| formula | space group | case | theory | remark | result | measured |
|---|---|---|---|---|---|---|
| tetragonal EuIr$_{2}$Si$_{2}$ | I4/mmm | - | DFT-LDA | - | longitudinal elastic wave velocity 5.10 km/s; shear-wave speed 3.01 km/s; T$_{D}$ 390 K | Debye temperature 270 K (single crystal, calorimetric, low-temperature specific heat) |
| orthorhombic Ca$_{10}$Ge$_{16}$B$_{6}$O$_{51}$ | Pba2 | - | GGA-PBE | - | ΔH$_{f}$ -2.21 eV atom⁻¹ | - |
| chalcopyrite cadmium silicon phosphide | - | - | HSE | - | highest Γ-point phonon frequency including LO-TO splitting 515 cm^-1 | - |
| tetragonal bismuth oxychloride | P4/nmm | - | r²SCAN | - | highest Γ-point phonon frequency including LO-TO splitting 538 cm^-1 | - |
| chalcopyrite copper indium telluride | - | - | GGA-PBEsol | - | unit-cell parameter a 6.180 Å; unit-cell edge length c 12.391 Å | a = 6.161 Å (chalcopyrite) |
| α-cesium chloride | Pm$\bar{3}$m | - | r²SCAN | - | volume 35.7 A^3/atom | volume 34.84 Å³/atom (diffraction) |
| hexagonal YNiAl | P$\bar{6}$2m | - | HSE | - | ΔH$_{f}$ -0.62 eV atom⁻¹ | - |
| AuBe5-type ZrNi5 | F-43m | - | OFR2 | - | ΔH$_{f}$ -0.33 eV atom⁻¹ | formation enthalpy -209.9 kJ/mol (powder, calorimetry) |
| hexagonal La$_{3}$CuGeSe$_{7}$ | P6$_{3}$ | - | HSEsol | - | volume 24.9 A^3/atom | volume 25.46 Å³/atom (diffraction) |
| cubic Ca$_{3}$Cr$_{2}$Si$_{3}$O$_{12}$ | Ia$\bar{3}$d | - | r²SCANh | - | theoretical minimum direct band gap 4.82 eV | - |
| orthorhombic antimony selenoiodide | Pnma | - | MS2 | - | unit-cell parameter a 8.848 Å; b-axis length 4.119 Å; unit-cell edge length c 10.808 Å | a = 8.698, b = 4.127, c = 10.412 Å (diffraction, on the paper's own axes) |
| mercury indium sulfide thiospinel | - | - | GGA-PBE | - | unit-cell parameter a 11.050 Å | a = 10.83 Å (spinel) |
| Eu3In2P4 | Pnnm | - | HSEsol | - | unit-cell parameter a 6.672 Å; b-axis length 15.938 Å; unit-cell edge length c 4.245 Å | a = 6.699, b = 16.097, c = 4.271 Å (90 K, diffraction, on the paper's own axes) |
| β-Ga2O3 | C2/m | - | optB88-vdW | - | C$_{33}$ 313 GPa; C$_{44}$ 48.0 GPa; C$_{66}$ 89.9 GPa | - |
| Ni3Sn4 | C2/m | - | DFT-LDA | - | ΔH$_{f}$ -0.29 eV atom⁻¹ | formation enthalpy -177.3 kJ/mol |
| cesium silver bismuth chloride double perovskite | Fm$\bar{3}$m | - | HSE | - | theoretical minimum direct band gap 3.90 eV | - |
| cubic perovskite potassium manganese fluoride | Pm$\bar{3}$m | - | PBE0 | - | μ$_{spin}$(Mn) 4.25 μ_B | ordered moment 5 μB (perovskite, for Mn) |
| hexagonal Zr$_{5}$Sn$_{3}$ | P6$_{3}$/mcm | - | DFT-LDA | - | unit-cell parameter a 8.376 Å; unit-cell edge length c 5.678 Å | a = 8.461, c = 5.777 Å (hexagonal Mn5Si3-type, powder XRD Rietveld refinement) |
| tetragonal diiron arsenide | P4/nmm | - | DFT-LDA | - | ΔH$_{f}$ -0.07 eV atom⁻¹ | - |
| Fe2TiO4 | Imma | - | GGA-PBEsol | - | ΔH$_{f}$ -1.87 eV atom⁻¹ | Fe2TiO4 (alloy, Fd-3m): formation enthalpy -1491 kJ/mol, or -2.207 eV/atom (298.15 K, assessed from experimental phase-equilibrium data) |
| tetragonal platinum(II) sulfide | P4$_{2}$/mmc | - | HSEsol | - | volume 18.2 A^3/atom | volume 18.36 Å³/atom (diffraction) |
| δ-titanium hydride | - | - | B3LYP | - | net magnetization 0.10 μB/atom | - |
| monoclinic osmium tetroxide | C2/c | - | r²SCANh | - | volume 16.2 A^3/atom | OsO4 (C2): volume 16.43 Å³/atom (diffraction) |
| monoclinic Pb$_{7}$Bi$_{4}$Se$_{13}$ | C2/m | - | BEEF-vdW | - | unit-cell parameter a 14.448 Å; b-axis length 4.324 Å; unit-cell edge length c 24.262 Å; lattice angle β 96.81 ° | a = 13.991, b = 4.262, c = 23.432 Å (300 K, on the paper's own axes) |
| B1 cadmium oxide | - | - | SCAN | - | ΔH$_{f}$ -1.23 eV atom⁻¹ | formation enthalpy -258.4 kJ/mol (cubic, 298 K) |
| monoclinic Li$_{3}$NiCoMnO$_{6}$ | C2 | - | PBE+U | - | theoretical electronic band gap 1.93 eV | - |
| cubic ErAu | Pm$\bar{3}$m | - | vdW-DF3-opt2 | - | unit-cell parameter a 3.529 Å | a = 3.527 Å (diffraction) |
| calcite-type gallium borate | - | r²SCAN-relaxed geometry | G0W0 and the Bethe-Salpeter equation, for the lowest exciton, which may be dark or indirect | - | theoretical optical band gap energy 6.77 eV | - |
| orthorhombic Mn$_{3}$B$_{4}$ | Immm | - | GGA-PBEsol | - | net magnetization 0.28 μB/atom | - |
| α-beryllium hydride | - | - | GGA-PBEsol | - | volume 7.3 A^3/atom | volume 8.09 Å³/atom (diffraction) |
| beta-MnS | F-43m | - | r²SCAN+rVV10 | - | long-wavelength transverse optical (TO) phonon frequency 292 cm^-1 | - |
| zinc blende ZnS | F$\bar{4}$3m | - | revPBE | without LO-TO splitting | highest optical phonon frequency at Γ 250 cm^-1 | highest zone-centre phonon 278 cm⁻¹ (at 16 K, by Raman scattering) |